How well do first-principles methods describe Ge4Se9 (Pca21)?

### Volume
| source | value | notes |
|---|---|---|
| r²SCAN+D4 | 29.71 Å³/atom | calculated |
| HSE06+D3 | 27.41 Å³/atom | calculated |
| r²SCAN+rVV10 | 29.17 Å³/atom | calculated |
| experiment | 28.94 Å³/atom | 291 K, diffraction |